Simulation summary

TiFe7Si2 in R-3m | r2SCAN+rVV10 | net magnetization: 0.99 μB/atom
orthorhombic RbCuO$_{2}$ in Pmmm, No. 47 | r2SCAN+rVV10 | net magnetization: 0.00 μB/atom
Sc2Ni3Be in P63/mmc | r²SCAN | atomic volume: 13.1 A^3/atom
trigonal MgMnP$_{2}$O$_{6}$ in P312, No. 149 | r2SCAN+U | crystallographic density D$_{x}$: 3.33 g cm⁻³ | ΔE vs. competing phases: 87 meV atom⁻¹
rhombohedral palladium(II) fluoride (PdF$_{2}$) in R$\bar{3}$m, No. 166 | r²SCAN | atomic volume: 12.5 A^3/atom; vs experiment: PdF2 (P42/mnm): volume = 13.64 Å³/atom (diffraction)
NaFeF4 in Cmmm | r2SCAN+U | net magnetization: 0.00 μB/atom
Cs2V2HF5 in Ama2 | r2SCAN+U | formation energy: -2.57 eV/atom
cubic Pd$_{3}$Bi$_{2}$S$_{2}$ in I2$_{1}$3, No. 199 | r2SCAN+rVV10 | calculated bandgap: 0.00 eV